Calculated properties

ordered YSe₀.₈S₀.₂ in I4/mmm, tetragonal / r2SCAN, for the best-conducting or the mean polarisation / ħω_p of the lowest plasmon (most conductive polarisation or polarisation average): 2.79 eV
ordered AlSb₀.₅P₀.₅ in I-42d, tetragonal / HSEsol / calculated band-gap energy: 1.71 eV
PaCl₅ in C2/c, monoclinic / rev-vdW-DF2 / heat of formation: -2.00 eV atom⁻¹; vs expt.: formation enthalpy -1.9779 eV/atom (single crystal, 298 K)
double perovskite LiSr₂ReO₆ in I4/m, tetragonal / DD-r2SCANH with spin-orbit coupling / DD-r²SCANH Eg(min. direct) − Eg(fundamental): 0.02 eV
InGaSnO5 in P2/m / AMSET without the carriers' screening of phonons (r2SCAN's bands fitted to HSE06's, with spin-orbit coupling) / AMSET-calculated electron mobility μe at 900 K: 18 cm²/Vs / peak n-type thermoelectric power factor S²σ at 900 K from AMSET: 2.4 μW/(cm K²) / S (AMSET, ne = 10¹⁹ cm⁻³, T = 900 K): -257 μV/K / ZT at optimal n-type doping (T = 900 K, assumed κL): 0.18 / second-best-axis μn at 900 K computed with AMSET: 18 cm²/Vs / electron POP scattering rate at 900 K (undoped crystal): 329.0 per ps
P₂S₃ in P2₁/c, monoclinic / HSE06+D3 / calculated band-gap energy: 3.01 eV
Hg₂GeSe₄ in I-4, tetragonal, carriers: holes / HSE06 with spin-orbit coupling where it matters, at 300 K / HSE06 density-of-states hole mass mdh: 0.61 mₑ
BaAu₃Cd₂ in Pnma, orthorhombic / r2SCAN / net magnetic moment μ: 0.00 μB/atom
Cu2MgIn2S5 in Cm / derived from AMSET without the carriers' screening of phonons (r2SCAN's bands fitted to HSE06's, with spin-orbit coupling), and from the phonons' Boltzmann equation (r2SCAN) / p-type zT_max at 600 K with κ_lat extrapolated from 300 K: 0.133
Tm₃N₂S in P-3m1, trigonal / isotropic Eliashberg theory in r2SCAN / r2SCAN-based critical temperature within the isotropic Migdal–Eliashberg formalism: 0.0 K
YCu₃Te₃ in R-3, rhombohedral, (0001) facet / r2SCAN / surface energy per unit area: 0.19 J m⁻²
SrCuAs in P6₃/mmc, hexagonal / HSE06 / net magnetic moment μ: 0.00 μB/atom
C15 HfV₂ / PBEsol / G: 3 GPa / modulus of elasticity: 10 GPa
Pb2Ti3O8 in C2/m / r2SCANh / net magnetic moment μ: 0.00 μB/atom
natisite-type Li₂VSiO₅ / r2SCAN+U / largest atomic magnetic moment: 0.71 μB / μ0M: 0.00 T / energy advantage of parallel spin alignment over the best alternative arrangement: -1 meV per magnetic atom; vs expt.: ordered moment 0.63 μB (for V, at 1.44 K, by neutron diffraction, on a powder)
CaSc3Ni8 in R3m / r2SCAN / density ρ: 6.49 g/cm3 / E_hull (compound itself excluded from the hull): 20 meV/atom / energy of cohesion: 4.66 eV atom⁻¹ / N(EF): 0.61 per eV per atom
HfTiN in Cmmm, orthorhombic / r2SCAN / heat of formation: -1.41 eV atom⁻¹
Mn₃Fe₃Ga₂ in P-6m2, hexagonal, (30-31) facet / r2SCAN / surface energy per unit area: 1.65 J m⁻²
ordered CdGeAs₁.₅P₀.₅ in C2, monoclinic, (101) facet / r2SCAN / ionization potential: 5.15 eV
BaPdAs in P213 / r2SCAN / heat of formation: -1.06 eV atom⁻¹
TaSe in R-3m, rhombohedral, (0001) facet / r2SCAN+D4 / surface energy per unit area: 0.15 J m⁻²
AlSb₂Te in P4/mmm, tetragonal, (111) facet / r2SCAN+rVV10 (remark: perhaps lowered by a distortion) / surface energy per unit area: 0.37 J m⁻²
HgBeTe₂ in I-42d, tetragonal / HSEsol / static k value: 12.8
Cu₂ZrSe₂S in C2/m, monoclinic / AMSET without the carriers' screening of phonons (r2SCAN's bands fitted to HSE06's, with spin-orbit coupling) / POP share of the total electron scattering rate at 600 K (pure crystal): 96 % / ratio of the maximum n-type power factor along the best axis to the worst-axis power factor at the same carrier concentration (AMSET, 600 K): 29.2 / n-type PF_max at 600 K (AMSET, best axis): 24.2 μW/(cm K²) / electrical conductivity at an electron concentration of 10¹⁹ cm⁻³ and 600 K (AMSET): 24 S/cm / μn from AMSET at 600 K and 10¹⁹ electrons/cm³: 15 cm²/Vs
CuAl₂AsSe₂ in I-4m2, tetragonal, (001) facet / r2SCAN / surface energy per unit area: 0.32 J m⁻²
KSrN₄ in C2/m, monoclinic / r2SCAN+rVV10, from the Fermi surface / mean plasma frequency: 1.51 eV
CdTi2O5 in Cmcm / HSE06 / calculated band-gap energy: 4.23 eV
ordered Ta₀.₆Nb₀.₄ in I4/mmm, tetragonal / r2SCAN, from the optical spectrum / free-carrier plasma frequency ωp: 8.45 eV
ZrTa₂N in I4/mmm, tetragonal / r2SCAN / heat of formation: -0.96 eV atom⁻¹
V₂NH in R-3m, rhombohedral / PBEsol / G: 150 GPa / modulus of elasticity: 380 GPa
Na₂ZnGeSe₄ in I-4, tetragonal / G0W0 with spin-orbit coupling / calculated band-gap energy: 3.21 eV
Sc5PS4 in Immm / r2SCAN / net magnetic moment μ: 0.00 μB/atom